crystal & symmetry & functional & result & measured \\
\hline
hexagonal close-packed tantalum & - & DFT-PBE & average volume per atom 18.7 Å³/atom & Ta (P-421m): volume 18.44 Å³/atom (295 K, diffraction) \\
tetragonal Al3Cu2Pt & P4/mmm & MACE-MPA-0 (machine-learned potential) & elastic modulus C11 117.4 GPa; elastic modulus C12 140.9 GPa; elastic modulus C13 121.4 GPa; elastic modulus C33 223.6 GPa; elastic modulus C44 77.38 GPa & - \\